compound & space group & expt. & functional & formation enthalpy [eV per atom] \\
\hline
wurtzite LiBr & - & LiBr (NaCl type, Fm-3m): formation enthalpy = -83.9 kcal/mol (298 K) & r2SCAN & -1.74 \\
Mn$_{2}$CoGe$_{2}$ & I4/mmm & - & r2SCAN & 0.02 \\
LiF & R$\bar{3}$m & LiF (NaCl type, Fm-3m): formation enthalpy = -3.189 eV/atom (298 K) & r2SCAN & -3.14 \\
MnO & P4$_{2}$/mnm & MnO (cubic, Fm-3m): formation enthalpy = -385 kJ/mol (298 K) & r2SCAN+U & -1.93 \\
CaZnOSe & P6$_{3}$mc & - & r2SCAN & -2.01 \\
Nd2CrO4 & I4/mmm & - & r2SCAN & -3.16 \\
Ba$_{3}$Fe$_{2}$O$_{5}$F$_{2}$ & I4/mmm & - & r2SCAN & -2.75 \\
SrZn(CO$_{3}$)$_{2}$ & P$\bar{4}$2$_{1}$m & - & r2SCAN & -1.96 \\
SrTcO$_{3}$ & Pnma & - & r2SCAN & -2.43 \\
Ag$_{2}$FeF$_{6}$ & P4$_{2}$/m & - & r2SCAN+U & -1.85 \\
MnMo$_{2}$Cl$_{6}$ & P4$_{2}$/mmc & - & r2SCAN+U & -1.08 \\
wurtzite LiCl & - & LiCl (Fm-3m): formation enthalpy = -409 kJ/mol, or -2.12 eV/atom (298 K, thermochemical tables) & r2SCAN & -2.07 \\